Computed values

Within PET-MAD (a learned potential that was trained on r2SCAN), at its own relaxed structure and not DFT's, anglesite (lead sulfate) (Pnma, no. 62) is found to have a formation energy of -1.6 eV atom⁻¹. Experimentally, PbSO4 (Pnma) has a formation enthalpy of -920 kJ/mol (orthorhombic).
Within DFT-LDA, Cu3CdTi4O12 (Im-3) is found to have a formation energy of -2.4 eV atom⁻¹.
Within r2SCAN+D4, Fe3 Y1 (R-3m, no. 166) is found to have a formation energy of 0.0 eV atom⁻¹.
spinel mercury indium sulfide was studied in DFT (PBE), where its formation energy equals -0.5 eV atom⁻¹.
Within revTPSS, TiN (titanium nitride) is found to have a formation energy of -1.8 eV atom⁻¹. When TiN (Fm-3m) is measured, the formation enthalpy is -80.5 kcal/mol (face-centred cubic).
Within revPBE, BiVO2(SeO3)2 (P21/c) (remark: it relaxed far from the starting structure) is found to have a formation energy of -1.2 eV atom⁻¹.
Ba1 I4 O12 Pd1 (P1, no. 1) was studied in HSE06, corrected for spin-orbit coupling, where its formation energy equals -0.6 eV atom⁻¹.
Within optB88-vdW, chalcopyrite MgSiP2 (I-42d) is found to have a formation energy of -0.5 eV atom⁻¹.
Within rev-vdW-DF2, wurtzite silver iodide is found to have a formation energy of -0.2 eV atom⁻¹. Measurements on it find a formation enthalpy of -14.91 kcal/mol (iodargyrite, 298 K).
Within DFT-LDA, As2 In2 Sr1 (P6_3/mmc, no. 194) is found to have a formation energy of -0.6 eV atom⁻¹.
Ba1 Cu2 Ge1 S4 (P3_121, no. 152) was studied in PBE0, where its formation energy equals -1.0 eV atom⁻¹.
Within BEEF-vdW, with its ensemble's spread, rock salt lithium chloride is found to have a formation energy of -2.0 eV atom⁻¹. Experiment gives LiCl (Fm-3m) a formation enthalpy of -409 kJ/mol (298 K, thermochemical tables).